Simulation summary

formula	space group	case	functional	remark	result	experiment
BaVN2	Cmce, no. 64	(021) facet, outermost layer Ba, subsurface N	r2SCAN	-	E_vac − EF 2.18 eV	-
Sr4Ir0.75Rh0.25O6	R-3c	random alloy	r2SCAN	-	mean atomic volume 14.8 Å³/atom	-
Cu2MgO4	I41/a	N on O's site, in equilibrium with the phases into which the crystal would decompose	r2SCAN with HSE06 band edges	-	E_f(q = +1, EF = E_VBM) 3.31 eV; E_f(q = 0, EF = E_VBM) 5.08 eV; E_f(q = -1, EF = E_VBM) 7.25 eV	-
NiRh4Al3	P4/mmm, no. 123	(100) facet, outermost layer Rh2Al2, subsurface NiRh2Al and, on the other side, outermost layer NiRh2Al, subsurface Rh2Al2	r2SCAN	-	mean surface excess energy per unit area 2.17 J/m²; mean direction-averaged surface stress (tensile positive) 3.2 N/m	-
Ag3FeV2O8	C2/c, no. 15	(100) facet, outermost layer AgO (out of AgVO2), subsurface VO (out of AgVO2) and O	r2SCAN+U	-	theoretical surface band gap 1.79 eV	-
cubic gallium(III) arsenide	-	In on the Ga site next to Si on the Ga site (In_Ga–Si_Ga)	HSE06	shallow levels aren't counted	stable charge state for all Fermi levels in the gap 1 e	-
Ir2Al9	P2_1/c, no. 14	interchange of one Al atom and one Ir atom, charge: 0	r2SCAN	-	energy cost of swapping two nearby atoms 2.47 eV	-
C20H24N2O14Rb2	P-1, no. 2	(1-11) facet, outermost layer H (out of HO2), subsurface O (out of HO), a half-occupied layer of H, HO, H (out of HO), 2 O (out of HO2) and H	r2SCAN+rVV10	-	surface relaxation Δz of the outer H atoms (relative to the slab center, outward positive) 0.21 angstrom	-
dipotassium sodium citrate	P-1, no. 2	(001) facet, outermost layer H, subsurface O	r2SCAN+rVV10	-	tensile surface stress τ averaged over in-plane directions 0.2 N/m	-
calcite-type ScBO3	R-3c	(10-17) surface, ending in half a plane of ScO2 over BO	r2SCAN	-	surface relaxation Δz of the outer Sc atoms (relative to the slab center, outward positive) -0.57 angstrom	-
3R-niobium(IV) selenide	-	-	r2SCAN+rVV10	-	mean atomic volume 22.5 Å³/atom	volume 21.62 Å³/atom (diffraction)
Pt2Cu5	C2/m	Cu and Pt on each other's sites, charge: 0	r2SCAN	-	energy cost of swapping two nearby atoms -0.08 eV	-